Simulation summary

monoclinic Pd₃Ni₇ (C2/m, No. 12); GGA-PBEsol; a-axis lattice constant 13.01 Å; cell length b 3.619 Å; c lattice constant 5.100 Å; D_calc 10.31 g/cc; average nearest-neighbor distance 2.508 Å; conventional unit-cell parameter β 101.8 °
Ca2Ta2O7 (C2/m), Nb substituting for Ta, 1 in 6; HSE; a-axis lattice constant 6.690 Å; cell length b 9.742 Å; c lattice constant 5.527 Å; avg. dopant–NN distance (4 neighbors) 1.867 Å; relative variation of the volume per atom -0.102 %
CdPSe2S (C2/m); HSE06+D3; a-axis lattice constant 6.360 Å; cell length b 11.27 Å; c lattice constant 7.091 Å; D_calc 4.527 g/cc; average nearest-neighbor distance 2.231 Å; conventional unit-cell parameter β 105.7 °
B13C2 (R-3m), N substituting for B (next to 6 B), 7.69% N; r²SCAN; a-axis lattice constant 5.572 Å; avg. dopant–NN distance (6 neighbors) 1.807 Å
orthorhombic Ca₃C₃Cl₂ (Cmcm, No. 63), substitutional La on the Ca site (8-fold site), substitution level 1/12; r²SCAN; a-axis lattice constant 3.845 Å; cell length b 13.48 Å; c lattice constant 11.54 Å; avg. dopant–NN distance (8 neighbors) 2.741 Å; relative variation of the volume per atom 1.115 %
triclinic Au₂Cu₁₃ (P-1, No. 2), substitutional Li on the Au site, substitution level 1/4; r²SCAN; a-axis lattice constant 5.751 Å; cell length b 5.781 Å; c lattice constant 6.331 Å; avg. dopant–NN distance (12 neighbors) 2.580 Å; relative variation of the volume per atom -1.664 %
monoclinic In₅GaP₄Sb₂ (Cm, No. 8); r²SCAN; a-axis lattice constant 15.91 Å; cell length b 4.251 Å; c lattice constant 10.20 Å
orthorhombic Co₃Ga₂Ge (Cmmm, No. 65), substitutional Al on the Ge site, substitution level 1/4; GGA-PBEsol; a-axis lattice constant 4.028 Å; cell length b 12.09 Å; c lattice constant 2.838 Å; avg. dopant–NN distance (8 neighbors) 2.486 Å; relative variation of the volume per atom -0.613 %
triclinic BaPtBi₃ (P1, No. 1), substitutional La on the Ba site, substitution level 1/6; r²SCAN; a-axis lattice constant 6.659 Å; cell length b 6.617 Å; c lattice constant 7.093 Å; avg. dopant–NN distance (16 neighbors) 3.784 Å; relative variation of the volume per atom -0.532 %
Sc5Si2As (Fmmm); r²SCAN; a-axis lattice constant 10.04 Å; cell length b 10.04 Å; c lattice constant 12.40 Å
cubic Ni₃Ga₇ (Im-3m, No. 229); r²SCAN; a-axis lattice constant 8.364 Å; vs experiment: a = 8.428 Å (single crystal, single-crystal X-ray diffraction)
orthorhombic Co₂NiCuAl₄ (Amm2, No. 38), substitutional Ga on the Al site (site 1 of 2), substitution level 1/16; r²SCAN; a-axis lattice constant 4.082 Å; cell length b 5.624 Å; c lattice constant 8.213 Å; avg. dopant–NN distance (14 neighbors) 2.654 Å; relative variation of the volume per atom 0.096 %
trigonal Cd₆STe₅ (P3m1, No. 156), substitutional Bi on the Te site (site 1 of 5), substitution level 1/15; r²SCAN; a-axis lattice constant 4.546 Å; c lattice constant 22.54 Å; avg. dopant–NN distance (4 neighbors) 2.844 Å; relative variation of the volume per atom 0.278 %
Pt2Sn3 (P63/mmc), Al substituting for Sn (10-fold site), 4.17% Al; r²SCAN; a-axis lattice constant 4.350 Å; c lattice constant 13.04 Å; avg. dopant–NN distance (10 neighbors) 2.971 Å; relative variation of the volume per atom -1.022 %
rhombohedral Ti₅C₃P₂ (R-3m, No. 166); r²SCAN; a-axis lattice constant 3.173 Å; c lattice constant 41.61 Å
tetragonal ordered Mg₀.₂Hg₀.₄Zn₀.₄Te (I-4m2, No. 119); r²SCAN; a-axis lattice constant 4.485 Å; c lattice constant 32.09 Å
MoP (P3m1), Mg substituting for Mo, 1 in 18; r²SCAN; a-axis lattice constant 3.253 Å; c lattice constant 3.181 Å; avg. dopant–NN distance (6 neighbors) 2.535 Å; relative variation of the volume per atom 1.113 %
Ti3RuPd4 (P4/mmm), Pt substituting for Pd (next to 8 Pd, 1 Ru and 5 Ti), 1 in 16; r²SCAN; a-axis lattice constant 3.183 Å; c lattice constant 11.88 Å; avg. dopant–NN distance (14 neighbors) 2.885 Å; relative variation of the volume per atom 0.126 %
SrB₂C₂, slab model of the (100) surface, film thickness ca. 8 Å, Miller indices {110} referred to the underlying tetragonal lattice; GGA-PBEsol; a-axis lattice constant 4.020 Å; cell length b 5.385 Å; average nearest-neighbor distance 1.719 Å; vertical distance between the top and bottom atoms 7.024 Å
orthorhombic Li₂TaO₃ (Fddd, No. 70), substitutional Cd on the Li site (site 1 of 2), doped with 6.25% cadmium; r²SCAN; a-axis lattice constant 6.254 Å; cell length b 8.514 Å; c lattice constant 17.57 Å; avg. dopant–NN distance (6 neighbors) 2.238 Å; relative variation of the volume per atom 2.212 %
BSe, substitutional Si on the B site in a sheet, substitution level 1/32; r²SCAN; a-axis lattice constant 3.278 Å; vertical distance between the top and bottom atoms 3.700 Å; avg. dopant–NN distance 1.945 Å; ΔA_atom/A_atom 1.013 %
hexagonal In₂Se (P6₃/mmc, No. 194); r²SCAN; a-axis lattice constant 4.145 Å; c lattice constant 11.29 Å
rhombohedral AmBi (R-3m, No. 166), substitutional Pb on the Bi site, substitution level 1/14; GGA-PBEsol; a-axis lattice constant 4.491 Å; c lattice constant 11.12 Å; avg. dopant–NN distance (6 neighbors) 3.219 Å; relative variation of the volume per atom 0.041 %
GaSe, substitutional Te on the Se site (site 1 of 3) in a sheet, substitution level 1/18; HSE; a-axis lattice constant 3.790 Å; cell length b 22.33 Å; vertical distance between the top and bottom atoms 5.248 Å; avg. dopant–NN distance (3 neighbors) 2.656 Å; ΔA_atom/A_atom 0.710 %